Comparing methods with experiment: volume

### rhombohedral perovskite LaGaO3
| source | value | notes |
|---|---|---|
| LDA | 11.39 Å³/atom | calculated |
| GGA-PBE | 12.19 Å³/atom | calculated |
| GGA-PBEsol | 11.7 Å³/atom | calculated |
| experiment | 11.91 Å³/atom | diffraction |

### CoGeO3 (C2/c)
| source | value | notes |
|---|---|---|
| GGA-PBEsol | 10.8 Å³/atom | calculated |
| r²SCAN | 10.99 Å³/atom | calculated |
| HSE | 11.13 Å³/atom | calculated |
| experiment | 11.11 Å³/atom | diffraction |

### NH4(HF)3F (R3c)
| source | value | notes |
|---|---|---|
| r²SCAN+rVV10 | 8.07 Å³/atom | calculated |
| experiment | 8.76 Å³/atom | diffraction |

### Hg(SCN)2 (C2/m)
| source | value | notes |
|---|---|---|
| rVV10 | 19.72 Å³/atom | calculated |
| optB86b-vdW | 19.63 Å³/atom | calculated |
| r²SCAN+rVV10 | 19.12 Å³/atom | calculated |
| experiment | 20.12 Å³/atom | diffraction |

### Th (Fm-3m)
| source | value | notes |
|---|---|---|
| r²SCAN | 32.01 Å³/atom | calculated |
| GGA-PBEsol | 30.4 Å³/atom | calculated |
| GGA-PBE | 32.06 Å³/atom | calculated |
| experiment | 32.86 Å³/atom | diffraction |

### Rb2MnCl6 (Fm-3m)
| source | value | notes |
|---|---|---|
| r²SCAN+U+rVV10 | 25.83 Å³/atom | calculated |
| r²SCAN | 26.97 Å³/atom | calculated |
| r²SCAN+rVV10 | 25.7 Å³/atom | calculated |
| experiment | 26.45 Å³/atom | diffraction |

### wüstite (FeO)
| source | value | notes |
|---|---|---|
| r²SCAN | 9.697 Å³/atom | calculated |
| LDA | 9.105 Å³/atom | calculated |
| GGA-PBE | 10 Å³/atom | calculated |
| experiment | 10.12 Å³/atom | 298 K, diffraction |

### K2W3O9(TeO3) (P21/c)
| source | value | notes |
|---|---|---|
| r²SCAN | 15.12 Å³/atom | calculated |
| experiment | 15.08 Å³/atom | diffraction |